DFT-LDA run on Cs2CdSe2O6 (space group No. 166), -1.5% biaxial strain in the (10-10) plane finished: average volume per atom = 17.2 Å³ per atom; vs measured: unstrained Cs2CdSe2O6 (R-3m): volume 18.52 Å³/atom (298 K, diffraction)
GGA-PBE run on Sc4GaN5 (space group No. 139) finished: average volume per atom = 11.3 Å³ per atom